* antifluorite magnesium germanide (Fm-3m): vdW-DF2 atomic volume 23 Å^3/atom
* cubic YHF (F-43m), under 12 GPa pressure: r2SCAN meta-GGA DOS within ~0.2 eV of EF 0.350 states/eV per atom, mean carrier speed at the Fermi energy 4.946 10⁵ m/s
* pyrochlore Y2Mn2O7, spin polarization neglected: DFT (PBEsol) atomic volume 11 Å^3/atom; vs lab value: Y2Mn2O7 (Fd-3m): volume 11.06 Å³/atom (298 K, diffraction)
* orthorhombic zirconium dioxide (ZrO2) (Pca2_1): DFT (PBEsol) energy relative to the fluorite phase -29.66 meV/atom
* SiGe (P3m1), -1% uniaxial strain along [0001]: PET-OMAD-S (machine-learned potential) (remark: without LO-TO splitting) maximum zone-center phonon frequency (no LO-TO splitting) 475 cm⁻¹; vs lab value: Si0.5Ge0.5 (diamond-type random alloy, Fd-3m): highest zone-centre phonon 490 cm⁻¹ (film, 300 K, Raman scattering)
* rhombohedral Mg2SnGeO6 (R3): HSE06 hybrid DFT calculated lowest direct bandgap 4.011 eV
* tetragonal ordered Ga0.5Al0.5P (P-4m2), +0.75% [100] uniaxial strain: rSCAN strain energy 0.505 meV/atom, σ_uniaxial (tensile > 0) 1.100 GPa
* orthorhombic K5AuO2I2 (Pbam): DFT (PBEsol) longest O–neighbour distance in the first coordination sphere 2.019 Å